DFT results

Crystal  Symmetry  Case  Method  Remark  Result  experiment
Y3PdLi2  P4/mmm  -  PBEsol  -  density of states within about 0.4 eV of the Fermi energy 0.995 states/eV per atom; highest Gamma-point phonon wavenumber of the calculated cell 333.1 cm^-1  -
MgAg2Se4  I4_1/a  -  r²SCAN  doubtful: the average over energy may be far from the value at the Fermi level itself, and can even change the other way  density of states within about 0.4 eV of the Fermi energy 0.299 states/eV per atom  -
HfTaPd10  C2/m  -  LDA  -  density of states within about 0.4 eV of the Fermi energy 0.537 states/eV per atom  -
Sn2ReMoS8  P3m1  -  LDA  -  density of states within about 0.4 eV of the Fermi energy 0.238 states/eV per atom  -
BaCa3Zn4Ge4  C2/m  -  PBEsol  -  density of states within about 0.4 eV of the Fermi energy 0.257 states/eV per atom  -
W2TiCuAl8  P312  -  r²SCAN+rVV10  -  density of states within about 0.4 eV of the Fermi energy 0.510 states/eV per atom  -
Co3NiSi2  P-4m2  -  r²SCAN  -  density of states within about 0.4 eV of the Fermi energy 0.957 states/eV per atom; highest Gamma-point phonon wavenumber of the calculated cell 432.6 cm^-1  -
lithium ozonide (LiO3)  Imm2  -  BLYP  -  density of states within about 0.4 eV of the Fermi energy 0.268 states/eV per atom  -
ordered Ta4AlSi0.5Ge0.5  P422  -  PBEsol  -  density of states within about 0.4 eV of the Fermi energy 0.617 states/eV per atom; Hill-averaged shear modulus GH 120.5 GPa; isotropic Young's modulus in the Voigt–Reuss–Hill (VRH) scheme 302.3 GPa; highest Gamma-point phonon wavenumber of the calculated cell 469.0 cm^-1; excess enthalpy over a mechanical mixture of I422 Ta4AlSi and I422 Ta4AlGe -2.674 meV/atom; Poisson's ratio (Voigt–Reuss–Hill average) 0.255  -
HfCo2Al  I4/mmm  -  mBEEF  -  density of states within about 0.4 eV of the Fermi energy 0.364 states/eV per atom; degree of spin polarisation around EF 70.36 %; highest spin moment of any atom 0.787 μB  -
Ti3Pb  Cmcm  -  r²SCAN+SOC  -  density of states within about 0.4 eV of the Fermi energy 1.125 states/eV per atom  -
Y6Pd2LiZn3  I4mm  -  r²SCAN  -  density of states within about 0.4 eV of the Fermi energy 0.665 states/eV per atom  -
Mg5ScPd3Zn3  Imm2  -  PBEsol  -  density of states within about 0.4 eV of the Fermi energy 0.400 states/eV per atom  -
MgHfIr2  Immm  -  optPBE-vdW  -  density of states within about 0.4 eV of the Fermi energy 0.268 states/eV per atom  -
W3Te4  P63/m  on the lattice of Nb3Te4  r²SCAN+SOC  -  density of states within about 0.4 eV of the Fermi energy 0.729 states/eV per atom  -
ordered MnAlSi0.25Ge0.75  I4mm  -  PBEsol  -  density of states within about 0.4 eV of the Fermi energy 0.538 states/eV per atom; degree of spin polarisation around EF -42.40 %; Hill-averaged shear modulus GH 68.00 GPa; isotropic Young's modulus in the Voigt–Reuss–Hill (VRH) scheme 175.8 GPa; highest Gamma-point phonon wavenumber of the calculated cell 381.6 cm^-1; highest spin moment of any atom 1.664 μB  -
Rh3As2  P-4m2  -  SCAN  -  density of states within about 0.4 eV of the Fermi energy 0.545 states/eV per atom  -
Ba4CuPdO6  C2/m  -  mTASK  -  density of states within about 0.4 eV of the Fermi energy 0.147 states/eV per atom  -
Mg2RhAl2In  C2/m  -  LDA  -  density of states within about 0.4 eV of the Fermi energy 0.365 states/eV per atom  -
η-trimanganese dinitride  -  +3% biaxial strain in the (001) plane, other dimensions held  r²SCAN+rVV10  -  density of states within about 0.4 eV of the Fermi energy 0.268 states/eV per atom; highest spin moment of any atom 3.637 μB; E(ε) − E(0) 18.63 meV/atom; average of the two in-plane principal stresses (tension taken as positive) 9.085 GPa  unstrained Mn3N2 (I4/mmm): ordered moment 3.4 μB (for Mn, 11 K, neutron powder diffraction)
V2MnRu2Ir  I4/mmm  -  MGGAC  not the ground state  density of states within about 0.4 eV of the Fermi energy 0.733 states/eV per atom; degree of spin polarisation around EF 45.72 %; highest spin moment of any atom 3.878 μB  -
LaCu2Hg2  Fmmm  -  r²SCAN  -  density of states within about 0.4 eV of the Fermi energy 0.593 states/eV per atom; highest Gamma-point phonon wavenumber of the calculated cell 226.8 cm^-1  -
A15 niobium metal  -  -  HSE06  -  density of states within about 0.4 eV of the Fermi energy 1.022 states/eV per atom; highest Gamma-point phonon wavenumber of the calculated cell 232.4 cm^-1  -
CrRu2Sn  R-3m  -  WC  -  density of states within about 0.4 eV of the Fermi energy 0.469 states/eV per atom; highest spin moment of any atom 2.310 μB  -